cubic barium metatitanate, -4.5% biaxial strain parallel to (001)
functional: GW (G0W0@PBE)
computed band gap: 3.11 eV
lab value: unstrained BaTiO3 (Pm-3m): band gap 3.41 eV (thermal gap from high-temperature equilibrium conductivity (above 600 C), conductivity minimum vs PO2)

Sn3Se2S4 (P-1)
functional: PBE+D3(BJ)
computed band gap: 0.85 eV

Mg2SSe (P3m1)
functional: MS2
computed band gap: 3.43 eV

PbVO3 (Pm-3m), in the PbSbO3 lattice
functional: GGA-PBE
computed band gap: 0.00 eV

Sn2GePb (P3m1)
functional: rev-vdW-DF2
computed band gap: 0.00 eV

AsGa2N3 (Imm2)
functional: HSE
remark: doubtful: the step to a band edge, which was taken from another method's bands, may not hold here
computed band gap: 0.74 eV

2H-tungsten(IV) selenide, at 1.5 GPa
functional: optB88-vdW
computed band gap: 0.99 eV
lab value: WSe2 (P63/mmc) at ambient pressure: band gap 1.2 eV (indirect)

lanthanum orthotantalate (P-4m2), in the YTaO4 lattice
functional: GGA-PBE
computed band gap: 1.52 eV

FeCoPtNi (Pmm2)
functional: vdW-DF-C09
computed band gap: 0.00 eV

ScB2N3 (C2/m), in the AlB2N3 lattice
functional: DFT-LDA
computed band gap: 0.00 eV

MoSTe (P3m1), +2.4% biaxial strain in the (0001) plane
functional: DFT-LDA
computed band gap: 0.00 eV

matlockite (PbFCl) (P4/nmm), -4.5% uniaxial strain along [001]
functional: HSE06@PBE
computed band gap: 4.53 eV
lab value: unstrained PbFCl (P4/nmm): band gap 5.2 eV (single crystal, reflection spectroscopy)

Co2AgTi (P-6m2)
functional: SCAN
computed band gap: 0.00 eV

Ba2PbSnO6 (Fm-3m)
functional: HSE
computed band gap: 0.85 eV

HfSn3S8, sheet
functional: HSE06@PBE
computed band gap: 1.69 eV

wurtzite AlAs (P63mc), +1.5% uniaxial strain along [1-100]
functional: GW (G0W0@PBEsol)
computed band gap: 2.17 eV
lab value: unstrained AlAs (F-43m): band gap 2.17 eV (300 K)

Cd2MnZnTe4 (Cm)
functional: GGA-PBEsol
computed band gap: 0.79 eV

PbCaW2S6 (P4/mmm)
functional: MS2
computed band gap: 0.00 eV

Ag2CuSn (P3m1), at 2.5 GPa
functional: DFT-LDA
computed band gap: 0.00 eV

trilithium bismuthide (Fm-3m), at 2 GPa
functional: r²SCAN
computed band gap: 0.79 eV
lab value: Li3Bi (Fm-3m) at ambient pressure: band gap 0.7 eV (thermal gap)

α-Si3N4 (P31c), +3% biaxial strain in the (0001) plane
functional: HSE06@PBE
computed band gap: 5.46 eV
lab value: unstrained Si3N4 (P31c): optical gap 5.6 eV (powder, diffuse reflectance edge)

infinite-layer CaCuO2, +2.4% biaxial strain parallel to (001)
functional: GGA-PBE
computed band gap: 0.00 eV
lab value: unstrained CaCuO2 (P4/mmm): band gap 1.5 eV

AgCuCl2 (P3m1)
functional: r²SCAN
computed band gap: 0.59 eV

BeCd2SSe2 (Imm2)
functional: GLLB-SC
computed band gap: 2.14 eV